[GGA-PBE] Sn₂InAg₅ (Pmm2), (010)-plane biaxial strain: +2.4%: V/N = 21.0 Å³ per atom
[PBE+D3(BJ)] AlBNP (P6̄m2): V/N = 14.0 Å³ per atom
[DFT-LDA] ordered Sn₀.₂₅Si₀.₂₅Ge₀.₅ (P4̄m2): V/N = 24.1 Å³ per atom
[r2SCAN meta-GGA] ordered Sr₀.₅Ca₀.₅TiO₃ (Imm2): V/N = 11.6 Å³ per atom
[GGA-PBE] ZnSnSeTe (P3m1): V/N = 33.9 Å³ per atom
[GGA-PBEsol] ordered In₀.₅GaAl₀.₅O₃ (R3), (0001)-plane biaxial strain: -3%: V/N = 9.8 Å³ per atom
[PET-OMAD-S (machine-learned potential)] ordered Cd₀.₅Zn₀.₅S (P4̄m2): V/N = 21.8 Å³ per atom
[BKS (force field)] fluorite-type SiO2 (Fm-3m): V/N = 6.8 Å³ per atom; vs experiment: SiO2 (P3221): volume = 13.03 Å³/atom (diffraction)
[GGA-PBEsol] ordered CdSe₀.₂₅Te₀.₇₅ (R3m), (101̄0)-plane biaxial strain: +2%: V/N = 33.3 Å³ per atom
[WC] InTl₂I₃ (Cmmm): V/N = 35.4 Å³ per atom
[revTPSS] 2H-SiC (P63mc): V/N = 10.3 Å³ per atom; vs experiment: volume = 10.34 Å³/atom (diffraction)
[rVV10] MgGeO₂ (P4/nmm): V/N = 15.7 Å³ per atom
[rev-vdW-DF2] SnCdMg₂Se₄ (Pmm2): V/N = 27.6 Å³ per atom
[DFT-LDA] Ge₂As₂STe₄ (R3m), (0001)-plane biaxial strain: -1%: V/N = 25.0 Å³ per atom
[DFT-LDA] SnZrPb₂O₆ (R3m), (0001)-plane biaxial strain: +0.8%: V/N = 13.9 Å³ per atom
[GGA-PBE] W2MoO9 (P4/mmm): V/N = 14.0 Å³ per atom